Compound; Symmetry; System; observed; Method; Remark; Total magnetic moment per atom [Bohr magnetons per atom]
Fe₆PtAu; P4/mmm; -; -; AM05; -; 2.03
nickel; -; -; saturation moment per atom = 0.62 μB (ground state); GGA-PBE; -; 0.66
Li₂CrMn₂O₇; P-1; -; -; PBE+U; -; 0.67
Fe₂Ni; P-3m1; -0.75% biaxial strain in the (10-10) plane; -; GGA-PBEsol; -; 1.85
KCr4Ni3O12; Im-3; -; -; PBE+U; -; 0.65
TiCrC₂; P4/mmm; on the lattice of TiNbC2; -; GGA-PBE; -; 0.46
CoAg₃Cu₂; P4mm; -; -; LDA; -; 0.25
Sr₂RuZrO₆; I4/m; -; -; GGA-PBE; -; 0.20
VMoSe₂Te₂; -; free-standing 2D crystal, on the lattice of WMoSe2Te2; -; GGA-PBE; -; 0.15
CoPtPdZn; Pmm2; +1% biaxial strain in the (100) plane; -; GGA-PBE; -; 0.59
MnTe; P63/mmc; +1.2% biaxial strain in the (0001) plane; -; WC; -; 1.03
TiGa2AlP4; Pm; on the lattice of InGa2AlP4; -; LDA; -; 0.00
CrTiVN₃; P-3m1; -; -; GGA-PBEsol; -; 0.31
VFe₂Be; Fm-3m; on the lattice of VFe2Al; -; TPSS; doubtful; 0.24
MnFeCoSn; F-43m; -; saturation moment per atom = 1.025 μB (5 K, SQUID-VSM magnetometry); GGA-PBEsol; -; 1.02
distrontium rhodate; I4/mmm; at 5 GPa; -; GGA-PBEsol; -; 0.13
Ba₂MnVSb₄; I-4m2; -; -; GGA-PBEsol; not the ground state; 0.54
NaVO2; R-3m; +1.5% biaxial strain in the (001) plane; -; r²SCAN; not the ground state; 0.50
HfNbTi₂O₈; Cmmm; -; -; GGA-PBE; -; 0.07
VAlO₃; R32; +1% biaxial strain in the (0001) plane; -; AM05; -; 0.40
MnFe4Co3; Cmm2; +0.75% biaxial strain in the (001) plane; -; GGA-PBE; -; 2.12
Co2NiAl; Pmmm; -; -; GGA-PBE; -; 0.66
LaNdO₃; P3m1; -0.8% biaxial strain in the (0001) plane; -; LDA; -; 0.60
L10 FePd; P4/mmm; spins alternating (001) planes; FePd (alloy, Fm-3m): saturation moment per atom = 1.685 μB (magnetic induction); r2SCAN+rVV10; -; 0.00